| Formula | Symmetry | System | Functional | Remark | Result | observed |
|---|---|---|---|---|---|---|
| ordered Hf$_{1.5}$Ti$_{1.5}$Al | Pmmm | $\mathrm{Sn_{Al}}$ center, 1 in 8 | DFT-LDA | - | electronic DOS in a window of about ±0.4 eV centered on the Fermi energy 1.064 states/eV per atom | - |
| Ga$_{2}$O$_{4}$V | Imma | $\mathrm{Mo_{V}}$ center, 1 in 4 | PBEsol+DMFT | - | largest long-lived d-shell local moment in the paramagnetic state 2.906 μ_B; largest equal-time local magnetic moment of any d shell 2.988 μ_B | - |
| Al$_{13}$Ge$_{2}$P$_{10}$Sb$_{5}$ | C2 | far pair | HISS | - | computed gap between the highest occupied and lowest unoccupied levels 0.705 eV | - |
| FeO$_{6}$Pd$_{2}$ | - | neutral $\mathrm{V_{Fe}}$ center in a sheet, 36-atom cell | GGA-PBEsol | - | work function φ 7.3 eV | - |
| Ag$_{3}$Pd$_{13}$ | Amm2 | neutral $\mathrm{V_{Pd}}$ center (site 4 of 7), 32-atom cell, Pd-rich | AM05 | doubtful: it includes the strain energy of another functional's geometry | defect formation enthalpy ΔH$_{f}$ 1.7 eV | - |
| CaPtP | P-6m2 | Ag substituting for Pt, 25% Ag | GGA-PBEsol | - | electronic DOS in a window of about ±0.4 eV centered on the Fermi energy 0.355 states/eV per atom | - |
| Cl$_{6}$LaRb$_{3}$ | C2/m | (010)-oriented surface, 16.0 Å film | r2SCAN+D3(BJ)-ATM+SOC | doubtful: it includes the strain energy of another functional's geometry | surface energy per unit area 0.2 J m⁻² | - |
| HfPt$_{2}$S$_{10}$Ta$_{2}$ | P$\bar{1}$ | neutral $\mathrm{Pt_{i}}$ center, 30-atom cell, from the pure elements | vdW-DF2 | doubtful: it includes the strain energy of another functional's geometry | defect formation enthalpy ΔH$_{f}$ 2.2 eV | - |
| LiO (lithium peroxide) | Pnma | - | HSE | - | computed E$_{g}$ 4.6 eV | LiO (P63/mmc): optical gap = 3.0 eV (powder, 295 K, UV/Vis diffuse reflectance) |
| Al$_{3}$CuPd$_{4}$ | P4/mmm | (110)-oriented surface, 10.7 Å film | r²SCAN | - | surface energy per unit area 1.4 J m⁻² | - |
| PtPd3In4 | R3 | Cu substituting for Pd, 1 in 12 | r2SCAN+rVV10 | doubtful: it includes the strain energy of another functional's geometry | substitution energy E$_{sub}$ 1.2 eV | - |
| ordered Rb$_{0.8}$K$_{0.2}$F | I4/m | (110)-oriented surface, 12.4 Å film | HSE | - | surface energy per unit area 0.3 J m⁻² | - |
| Ti5AlSb2 | I4/mcm | (101) surface, 4.6 Å film | HSE | - | computed E$_{g}$ 0.0 eV | - |
| CSc$_{6}$Si$_{2}$ | Fm$\bar{3}$m | - | r²SCAN | - | ΔE$_{f}$ -0.6 eV/atom | - |
| Ti3Zn3N | Fd-3m | - | PET-OMat-S (machine-learned potential) | - | ΔE$_{f}$ -0.7 eV/atom | - |
| MoS$_{8}$TiW$_{2}$ | P3m1 | neutral $\mathrm{V_{S}}$ center (site 6 of 8), 48-atom cell, from the pure elements | r2SCAN+D3(BJ)+SOC | doubtful: it includes the strain energy of another functional's geometry | defect formation enthalpy ΔH$_{f}$ 3.7 eV | - |
| AcOCl (actinium oxychloride) | P4/nmm | (100)-oriented surface, 6.3 Å film | GGA-PBEsol | - | ionization energy 4.9 eV | - |
| V3Se | Pm-3n | - | r²SCAN | - | electronic DOS in a window of about ±0.4 eV centered on the Fermi energy 0.584 states/eV per atom; G$_{Hill}$ 110.7 GPa; isotropic Young's modulus in the Voigt–Reuss–Hill (VRH) scheme 278.5 GPa; c$_{11}$ 361.4 GPa; c$_{12}$ 107.7 GPa; c$_{44}$ 101.0 GPa | - |
| As$_{3}$Ga$_{3}$InP | R3m | neutral $\mathrm{P_{Ga}}$ center (site 2 of 3), 32-atom cell, from the pure elements | PET-OMAD-S (machine-learned potential) | - | defect formation enthalpy ΔH$_{f}$ 2.0 eV | - |
| InLaY$_{2}$ | I$\bar{4}$m2 | neutral $\mathrm{V_{La}}$ center, 36-atom cell, from the pure elements | r²SCAN | - | defect formation enthalpy ΔH$_{f}$ 1.4 eV | - |
| Pt$_{2}$S$_{3}$Se$_{3}$Ta | P3m1 | neutral $\mathrm{V_{Pt}}$ center (site 2 of 2), 36-atom cell | r2SCAN+D3(BJ) | - | electronic DOS in a window of about ±0.4 eV centered on the Fermi energy 0.270 states/eV per atom | - |
| CoGa$_{3}$Ge$_{2}$Sc$_{3}$ | P31m | $\mathrm{Cu_{Ge}}$ center, 1 in 6 | r2SCAN-L | - | electronic DOS in a window of about ±0.4 eV centered on the Fermi energy 0.336 states/eV per atom | - |
| CN$_{3}$Nb$_{2}$V$_{2}$ | P3m1 | neutral $\mathrm{v_{C}}$ center, 32-atom cell | r²SCAN | - | electronic DOS in a window of about ±0.4 eV centered on the Fermi energy 0.421 states/eV per atom | - |
| ScNiGa | Imma | - | MS-B86bl | - | electronic DOS in a window of about ±0.4 eV centered on the Fermi energy 0.654 states/eV per atom | - |